| crystal | symmetry | method | calculated band gap [eV] | measured |
|---|---|---|---|---|
| BiO8Rb3V2 | P-3m1 | HSE | 4.59 | - |
| BiF5 (bismuth pentafluoride) | P4/nbm | HSE | 0.00 | - |
| Co2CuPdPt4 | P4mm | r²SCAN | 0.00 | - |
| AlO3P | R-3 | HSE | 5.03 | - |
| orthorhombic germanium monosulfide | - | r²SCAN | 1.36 | band gap = 1.59 eV (single crystal, room-temperature absorption) |
| AgKO | Cmc2_1 | HSE | 2.58 | - |
| C3Gd2Mo2 | C2/m | GGA-PBE | 0.00 | - |
| AlBr5Ra2Se | Cc | HSE | 3.64 | - |